DFT results

When B2 NiMn is calculated with PBE (remark: without LO-TO splitting), the highest Γ-point phonon frequency is 241 cm^-1.
We ran PET-MAD-S 1.6 (machine-learned potential) on AgCu<sub>2</sub>Sb [P3m1] (remark: without LO-TO splitting) and found that its highest Γ-point phonon frequency is 209 cm^-1.
We ran LDA on InBNP [P3m1] (remark: without LO-TO splitting) and found that its highest Γ-point phonon frequency is 953 cm^-1.
We ran GFN1-xTB (tight binding) on CSi3 [P-4m2] (remark: without LO-TO splitting) and found that its highest Γ-point phonon frequency is 523 cm^-1.
When orthorhombic IrSi (+6.75% shear, axes [100] and [010]) is calculated with r2SCAN (remark: without LO-TO splitting), the highest Γ-point phonon frequency is 440 cm^-1.
When ordered W<sub>0.5</sub>Mo<sub>0.5</sub> [Cmmm] is calculated with PET-OMAD-S (machine-learned potential) (remark: without LO-TO splitting), the highest Γ-point phonon frequency is 239 cm^-1.
When cubic GaN is calculated with vdW-DF-C09 (remark: without LO-TO splitting), the highest Γ-point phonon frequency is 541 cm^-1. In experiments on GaN (F-43m), the highest zone-centre phonon is 552 cm⁻¹.
We ran MACE-MPA-0 (machine-learned potential) on Pd<sub>2</sub>AuNiGe<sub>2</sub> [P-6m2] (remark: without LO-TO splitting) and found that its highest Γ-point phonon frequency is 217 cm^-1.
We ran PET-OMat-S+D3(BJ) (machine-learned potential) on Ga<sub>4</sub>TeSe<sub>2</sub>S [P3m1] (remark: without LO-TO splitting) and found that its highest Γ-point phonon frequency is 308 cm^-1.
We ran LDA on stannite Cu2HgGeS4 [I-42m] (+2.25% biaxial strain in the (001) plane) (remark: without LO-TO splitting) and found that its highest Γ-point phonon frequency is 370 cm^-1.
When BaHfN2 [R3m] (+2.4% biaxial strain in the (0001) plane, other dimensions held) is calculated with PBEsol (remark: without LO-TO splitting), the highest Γ-point phonon frequency is 779 cm^-1.
When NaInSe<sub>2</sub> [R-3m] (under uniaxial strain of -1.2% in the [1-100] direction) is calculated with revPBE+D3(BJ) (remark: without LO-TO splitting), the highest Γ-point phonon frequency is 218 cm^-1.
When BaSc<sub>2</sub>HfO<sub>6</sub> [P4/mmm] is calculated with CHGNet 0.3.0 (machine-learned potential) (remark: without LO-TO splitting), the highest Γ-point phonon frequency is 797 cm^-1.
We ran EAM (force field) on FePt<sub>5</sub> [P-3m1] (remark: without LO-TO splitting) and found that its highest Γ-point phonon frequency is 237 cm^-1.
When LiBiF<sub>6</sub> [R-3] is calculated with PBEsol (remark: without LO-TO splitting), the highest Γ-point phonon frequency is 540 cm^-1.
When ordered AlAs<sub>0.5</sub>Sb<sub>0.5</sub> [P3m1] (under biaxial strain of -3% in the (0001) plane, other dimensions fixed) is calculated with PET-OMat-S (machine-learned potential) (remark: without LO-TO splitting), the highest Γ-point phonon frequency is 376 cm^-1.
When matlockite (PbFCl) [P4/nmm] is calculated with MACE-MPA-0 (machine-learned potential) (remark: without LO-TO splitting), the highest Γ-point phonon frequency is 286 cm^-1.
We ran LDA on LaYO<sub>3</sub> [P-3m1] ((0001) biaxial strain, ε = +3.6%) (remark: without LO-TO splitting) and found that its highest Γ-point phonon frequency is 561 cm^-1.
We ran EAM (force field) on Fe<sub>2</sub>Co<sub>3</sub>Ni<sub>3</sub> [Pmmm] (remark: without LO-TO splitting) and found that its highest Γ-point phonon frequency is 311 cm^-1.
We ran PBE on CuAu-ordered GaSb<sub>0.5</sub>As<sub>0.5</sub> ((001) biaxial strain, ε = +1%) (remark: without LO-TO splitting) and found that its highest Γ-point phonon frequency is 220 cm^-1.
When Ta<sub>2</sub>NbCN<sub>2</sub> [Pm] is calculated with MACE-MPA-0 (machine-learned potential) (remark: without LO-TO splitting), the highest Γ-point phonon frequency is 566 cm^-1.
We ran r2SCAN on KNa<sub>2</sub>PS<sub>4</sub> [I-42m] (remark: without LO-TO splitting) and found that its highest Γ-point phonon frequency is 535 cm^-1.
We ran PBE+D3(BJ) on ordered MoSe<sub>1.5</sub>Te<sub>0.5</sub> [P3m1] (under biaxial strain of +1.6% in the (0001) plane, other dimensions fixed) (remark: without LO-TO splitting) and found that its highest Γ-point phonon frequency is 337 cm^-1.
When InScAl<sub>2</sub>O<sub>6</sub> [P2<sub>1</sub>/c] ((001) biaxial strain, ε = +1%) is calculated with PBE (remark: without LO-TO splitting), the highest Γ-point phonon frequency is 762 cm^-1.